First-principles data

At the GGA-PBE level, tetragonal Sb₂NAs in No. 115 (cell parameters taken from In₂NAs) shows an electronic density of states near the Fermi level (within about 0.2 eV) of 0.255 states/eV per atom and an average v_F of 4.526 10⁵ m/s.
According to GGA-PBE, Cs2NaAuCl6 in I4/mmm (-1.2% biaxial strain in the (110) plane) has a volume of 32.0 A^3/atom.
According to PET-OMat-S+D3(BJ) (machine-learned potential), Zn2As2O7 in C2/m (+0.5% biaxial strain in the (100) plane) has an energy relative to the unstrained structure of 0.369 meV/atom and a mean in-plane normal stress in the tension-positive convention of 0.930 GPa.
According to GGA-PBEsol, trigonal MnLi₂N₂ in No. 164 (+0.75% axial strain in the [11̄00] direction) has a magnetic moment per atom of 0.60 μB/atom.
At the rev-vdW-DF2 level, trigonal TaTiTe₄ in No. 164 shows an electronic density of states near the Fermi level (within about 0.2 eV) of 0.622 states/eV per atom.
According to HSE06@PBE, Ba2OI2 in Cmmm has a computed direct gap E_g,dir of 3.618 eV.
According to PET-MAD-S 1.6 (machine-learned potential), cubic Ca₃CTe in No. 221 (-1.5% axial strain in the [001] direction) (remark: without LO-TO splitting) has a highest phonon wavenumber at q = 0 (without LO–TO splitting) of 400 cm^-1.
At the PBE+D3 level, NaGe3P3 in Pmc21 (-3% biaxial strain in the (001) plane) shows an electron band mass of 0.37 m0.
According to rev-vdW-DF2, monoclinic MoSnSe₄ in No. 10 (cell parameters taken from SnMoS₄) has a mean nearest-neighbour distance of 2.542 Å and an average of the 3 shortest interatomic distances from the Se site of 2.613 Å.
According to LDA, PtNiSi2 in Pmc21 (-2% biaxial strain in the (010) plane) has a volume of 12.9 A^3/atom.
According to r²SCAN, Ga3Al3As2Sb4 in Cm has a unit-cell parameter a of 21.93 Å, a lattice parameter b of 4.228 Å, a unit-cell edge length c of 6.968 Å, a ρ of 4.767 g cm⁻³, a mean nearest-neighbour distance of 2.531 Å and a conventional unit cell angle β of 90.02 degrees.
At the WC level, Ruddlesden–Popper FeSr₂O₃F (ferromagnetically ordered) shows a magnetic moment per atom of 0.59 μB/atom.
At the GGA-PBEsol level, tetragonal PdFe₂Ru in No. 123 (under 4 GPa pressure) (remark: doubtful) shows an electronic density of states near the Fermi level (within about 0.4 eV) of 1.245 states/eV per atom and a largest local magnetic moment (spin contribution) of 2.775 μB.
At the SevenNet-0 (machine-learned potential) level, cubic RbF in No. 216 shows a volume of 31.2 A^3/atom. Experiment gives RbF (Fm-3m) a volume of 22.43 Å³/atom (diffraction).
According to rev-vdW-DF2, Pb2Si3C4Ge in P3m1 (-0.75% biaxial strain in the (0001) plane) has a strain along the (0001) plane normal of 0.031 %.
At the GW (G0W0@PBE) level, rhombohedral MgS₂ in No. 166 (shear strain of +3% between the [0001] and [11̄00] directions) shows a computed direct gap E_g,dir of 2.471 eV.
At the LDA level, rhombohedral Al₂Zr₅C₃ in No. 166 shows an electronic density of states near the Fermi level (within about 0.2 eV) of 0.285 states/eV per atom.
According to PBE+D3(BJ), Bi2TeSe in P3m1 has a volume of 31.2 A^3/atom.
According to GGA-PBEsol, monoclinic Ru₂GeSi in No. 4 (+0.8% axial strain in the [001] direction) has a unit-cell parameter a of 4.741 Å, a lattice parameter b of 4.750 Å, a unit-cell edge length c of 4.808 Å, a ρ of 9.291 g cm⁻³, a mean nearest-neighbour distance of 2.412 Å and a shortest Ru–neighbor distance in the first coordination shell of 2.396 Å.
At the PET-OMAD-S (machine-learned potential) level, rhombohedral Zr₃Hf₂C₅ in No. 166 shows a bulk elastic modulus of 227 GPa.
At the SevenNet-l3i5 (machine-learned potential) level, orthorhombic Mo₂WNbTa₂ in No. 35 (under biaxial strain of -1% in the (100) plane) shows a volume of 16.9 A^3/atom.
At the SevenNet-l3i5 (machine-learned potential) level, monoclinic Cr₃Ti₄N₇ in No. 12 shows a volume of 9.4 A^3/atom.
According to GGA-PBE, rhombohedral AlGaInScS₆ in No. 146 (ε_biax = -1.5% in the (112̄0) plane, all other strains zero) has an energy relative to the unstrained structure of 5.830 meV/atom and a mean in-plane normal stress in the tension-positive convention of -3.009 GPa.
According to GGA-PBEsol, rhombohedral Au₃InO₂ in No. 166 (remark: doubtful) has an electronic density of states near the Fermi level (within about 0.2 eV) of 0.045 states/eV per atom.
At the GGA-PBEsol level, tetragonal Ti₂YLaO₆ in No. 123 (remark: doubtful: it includes the strain energy of another functional's geometry) shows a formation energy from the elements of -3.40 eV per atom.
At the Stillinger-Weber (force field) level, orthorhombic Cd₇S₃Se₂Te₂ in No. 44 (under biaxial strain of -1% in the (010) plane) shows a volume of 27.7 A^3/atom.
According to r²SCAN+rVV10, SnCdO2 in P4mm has a computed direct gap E_g,dir of 1.264 eV.
At the WC level, Ni2CoSn in F-43m (remark: not the ground state) shows a formation energy from the elements of 0.02 eV per atom.
According to GGA-PBEsol, AuAg2In in Fm-3m (at 12 GPa) has an electronic density of states near the Fermi level (within about 0.2 eV) of 0.256 states/eV per atom and an average v_F of 13.80 10⁵ m/s.
According to MACE-MPA-0 (machine-learned potential), monoclinic PbGeSiN₄ in No. 6 has a lowest ω_opt(Γ) (< 0 if imaginary) of 38.91 cm^-1.
According to HSE, TiSSe in P3m1 (on the lattice of ZrSSe) has a computed electronic band gap of 0.91 eV.
According to GGA-PBE, orthorhombic Ti₂ZrHfO₈ in No. 21 has a formation energy from the elements of -3.27 eV per atom.